First-principles data

| Compound | Symmetry | Case | Functional | Remark | Result | measured |
|---|---|---|---|---|---|---|
| ordered Zn₀.₅Hg₀.₅I₂ | P4̄m2, No. 115 | +2.4% biaxial strain in the (001) plane | PET-OMat-S+D3(BJ) (machine-learned potential) | - | strain energy E_s 3.195 meV per atom; ⟨σ_∥⟩ (tension positive) 0.541 GPa | - |
| lead difluoride | P2₁2₁2₁, No. 19 | - | PBEsol | - | E_form -2.27 eV atom⁻¹ | PbF2 (phase not stated): formation enthalpy = -663 kJ/mol (298 K) |
| h-boron nitride | P6₃/mmc, No. 194 | +2.4% uniaxial strain along [11-20], other dimensions held | rev-vdW-DF2 | - | strain energy E_s 13.39 meV per atom; axial stress under uniaxial loading (tensile positive) 19.87 GPa | - |
| LaBiAl₂O₆ | P4/nbm, No. 125 | - | PBE0 | - | calculated bandgap energy 4.72 eV | - |
| GaAl₂P₃ | P3m1, No. 156 | -1.5% biaxial strain in the (11-20) plane | PBEsol | - | strain component in the direction normal to (112̄0) 0.998 % | - |
| Sr₂CuO₄ | I4/mmm, No. 139 | -3% uniaxial strain along [001] | LDA | - | atomic volume 12.2 Å³/atom | - |
| ordered Ge₀.₅Sn₀.₅S₁.₅Se₀.₅ | P3m1, No. 156 | -1.5% biaxial strain in the (0001) plane | HSE06 | - | calculated E_g^dir 1.299 eV | - |
| CuAu-ordered Ga₀.₅Al₀.₅N | P4̄m2, No. 115 | - | HSE06 | doubtful: the result may owe much to the strain of another method's geometry | calculated E_g^dir 4.431 eV | - |
| ordered Cd₀.₃₇₅Zn₀.₆₂₅ | Pmm2, No. 25 | - | PET-MAD-S 1.6 (machine-learned potential) | - | atomic volume 17.1 Å³/atom | - |
| BeCdNCl | P3m1, No. 156 | at 5 GPa | HSE06@PBE | - | calculated bandgap energy 1.57 eV | - |
| NbAl | R-3m | - | PET-MAD-S 1.6 (machine-learned potential) | - | atomic volume 17.0 Å³/atom | - |
| cubic Laves phase LuAl₂ | - | -0.75% biaxial strain in the (001) plane | PW91 | - | electronic density of states near the Fermi level (within about 0.2 eV) 0.586 states/eV per atom | - |
| SnSiO4 | C2 | - | PBEsol | doubtful: it includes the strain energy of another functional's geometry | E_form -1.87 eV atom⁻¹ | - |
| Nb | Im-3m | - | PBEsol | - | electronic density of states near the Fermi level (within about 0.2 eV) 1.495 states/eV per atom; Fermi velocity averaged over the Fermi surface 5.671 10⁵ m/s | - |
| LiLa₄CuO₈ | Cmmm, No. 65 | - | PET-MAD-S 1.6 (machine-learned potential) | - | atomic volume 12.9 Å³/atom | volume = 12.96 Å³/atom (diffraction) |
| PdCd₃ | Pm3̄m, No. 221 | on the lattice of PdAu3 | LDA | doubtful | electronic density of states near the Fermi level (within about 0.2 eV) 0.276 states/eV per atom | - |
| Ta2O5 | Cmmm | +1.6% biaxial strain in the (001) plane | PET-OMAD-S (machine-learned potential) | - | strain energy E_s 11.86 meV per atom; ⟨σ_∥⟩ (tension positive) 8.296 GPa | - |
| antifluorite lithium telluride | - | - | GW (G₀W₀@PBE) | - | calculated E_g^dir 4.641 eV | - |
| SiWO5 | Pm | - | PET-OMAD-S (machine-learned potential) | - | atomic volume 13.5 Å³/atom | - |
| MgZnGe2O6 | R3 | - | PBEsol | without LO-TO splitting | highest-frequency Γ mode without LO–TO splitting 681 cm⁻¹ | - |
| Heusler MgNi₂In | - | -1.5% biaxial strain in the (001) plane | optB88-vdW | - | atomic volume 14.5 Å³/atom | - |
| silver chromium disulfide | R3m, No. 160 | +1.5% uniaxial strain along [1-100] | PBEsol | - | magnetization M 0.75 μB/atom | - |
| SrCu2O2 | I41/amd | +1% biaxial strain in the (001) plane | PBE | - | strain energy E_s 0.312 meV per atom; ⟨σ_∥⟩ (tension positive) 0.788 GPa | - |
| Th3Si2 | P4/mbm | +2% biaxial strain in the (100) plane, other dimensions held | PBEsol | - | electronic density of states near the Fermi level (within about 0.2 eV) 0.869 states/eV per atom; strain energy E_s 13.79 meV per atom; ⟨σ_∥⟩ (tension positive) 4.186 GPa | - |